{"compound": "ScOBr", "space_group": "C2/m", "method": "r2SCAN+D3(BJ)", "atomic volume [A^3/atom]": 20, "measured": "ScOBr (Pmmn): volume = 20.36 Å³/atom (293 K, diffraction)"}
{"compound": "Ga7As6P", "space_group": "I-4m2", "method": "PET-MAD-S 1.6+D3(BJ) (machine-learned potential)", "atomic volume [A^3/atom]": 22}
{"compound": "ε-Au3In", "system": "biaxial ε_∥ = +0.75%, (001) plane", "method": "PBEsol", "atomic volume [A^3/atom]": 18, "measured": "unstrained Au3In (Pmmn): volume = 17.98 Å³/atom (diffraction)"}
{"compound": "ordered CdS0.2Te0.8", "space_group": "I-4", "method": "r²SCAN", "atomic volume [A^3/atom]": 33}
{"compound": "Pb3MgS2Se2", "space_group": "R3m", "method": "r²SCAN", "atomic volume [A^3/atom]": 26}
{"compound": "Mg4IrCu", "space_group": "I422", "method": "PET-OMat-S (machine-learned potential)", "atomic volume [A^3/atom]": 18}
{"compound": "PtPd2Cu", "space_group": "Cmmm", "method": "MS-PBEl", "atomic volume [A^3/atom]": 14}
{"compound": "B11 TiAg", "space_group": "P4/nmm", "method": "GAM", "atomic volume [A^3/atom]": 18, "measured": "TiAg (P4/mmm): volume = 17.17 Å³/atom (diffraction)"}
{"compound": "TiMoRu3Ir3", "space_group": "P4mm", "method": "rVV10", "atomic volume [A^3/atom]": 15}
{"compound": "La6Te4SO", "space_group": "C2/m", "method": "PBEsol", "atomic volume [A^3/atom]": 28}
{"compound": "MgZnO2", "space_group": "P-3m1", "system": "+0.5% uniaxial strain along [0001]", "method": "r²SCAN", "atomic volume [A^3/atom]": 10}
{"compound": "Ba4Tl3InAs4", "space_group": "Cm", "method": "r²SCAN", "atomic volume [A^3/atom]": 34}